First-principles data

Compound, Symmetry, Theory, ΔHf [eV/atom], observed
LiBaSmSe3, Cmcm, PBE, -1.84, -
CsMnBr3, P6_3/mmc, PBE, -1.25, -
Rb3NaTe, Pm-3m, PBE, -0.50, -
Pd5SnSi, P4/mmm, r²SCAN, -0.61, -
GeSb2O6, P312, r2SCAN+D4, -1.56, -
FeSeS, P2_1/c, r²SCAN, -0.39, -
SrHf4O9, I-4, r²SCAN, -3.62, -
Th2ZrO6, Cm, HSE06, -3.81, -
BaZnAs, I-4m2, r²SCAN, -0.82, -
Na2ZrWN4, I-4, r²SCAN, -0.96, -
CsAgHg2I6, P1, r2SCAN+rVV10, -0.62, -
Ni2MnGa, C2/m, r²SCAN, -0.39, "Ni2MnGa (Fm-3m): formation enthalpy = -119 kJ/mol (give or take 0.04, by high-temperature direct reaction calorimetry)"
Sr3Mn4Si2As2, I4/mmm, r²SCAN, -0.66, -
LiVMoCl6, P312, r2SCAN+U+rVV10, -1.54, -
Sr3MoO6, P2_1/c, r²SCAN, -2.86, -
Tl3TaSe4, I-43m, r²SCAN, -0.71, -
CaBeSi, P-6m2, r²SCAN, -0.37, -
SrBrCl, P3m1, HSE06+D3, -2.54, -
HfZrSiO6, C2/c, PBE, -3.19, -
P4N3Cl11, R3, r2SCAN+D4, -0.77, -
FrCsSe2, P-62m, r²SCAN, -1.11, -
V4Mo2Ge3C3, P-6m2, r²SCAN, -0.34, -
AgCu3S5, R3m, r²SCAN, -0.18, -
B4O5S, C2, PBE, -2.06, -